DFT results

compound, space group, case, functional, remark, result, measured
hexagonal Y₂STe₂, P-6m2, -, MACE-MPA-0 (machine-learned potential), -, elastic constant C44 8.94 GPa; VRH Poisson's ratio 0.341; longitudinal acoustic velocity (polycrystalline average) 3.848 km/s; S-wave velocity of the polycrystalline material 1.890 km/s; Debye temperature from elastic constants 193.5 K, -
Hf2TiS3Se3, -, sheet, DFT-PBEsol, -, calculated band gap 0.2 eV, -
SrPbSn2O6, I-42m, +1% uniaxial strain along [001], DFT-PBE, -, volume 14 A^3/atom, -
ZrTiWSi6, P2, -, rev-vdW-DF2, -, D(E) averaged from about 0.2 eV below to about 0.2 eV above E_F 0.253 states/eV per atom, -
orthorhombic VWN₂, Pmm2, -1.6% uniaxial strain along [001], DFT-PBE, -, volume 9 A^3/atom, -
cubic Pd₃Ge, Pm-3m, -, DFT-PBEsol, doubtful, D(E) averaged from about 0.2 eV below to about 0.2 eV above E_F 0.265 states/eV per atom, -
wurtzite GaP, -, "+1.6% biaxial strain in the (10-10) plane, other dimensions held", PBE0@PBE, -, calculated lowest direct bandgap 2.624 eV, "GaP (P63mc): band gap = 2.19 eV (nanostructure, film, 10 K, photoluminescence excitation)"
tetragonal Na₂LiCrO₃, P4₂/mnm, -, PBE+U, -, volume 13 A^3/atom, -
rhombohedral SbScSeTe₂, R3m, -, PBE+D3(BJ), -, density 5.997 g cm⁻³; nearest-neighbor distance averaged over all atoms 2.861 angstrom; lattice parameter along the a axis 4.056 angstrom; c lattice constant 29.20 angstrom; average distance from the Sc site to its 6 nearest neighbors 2.829 angstrom, -
rhombohedral GeSi₃, R3m, +1.2% biaxial strain in the (0001) plane, GW (G₀W₀@PBE), -, calculated band gap 1.0 eV, -
rhombohedral MoMn, R-3m, -, MACE-MPA-0 (machine-learned potential), not the ground state, volume 14 A^3/atom, -
trigonal PdCuSn₂, P3m1, on the lattice of AuCuSn2, DFT-PBE, -, calculated band gap 0.0 eV, -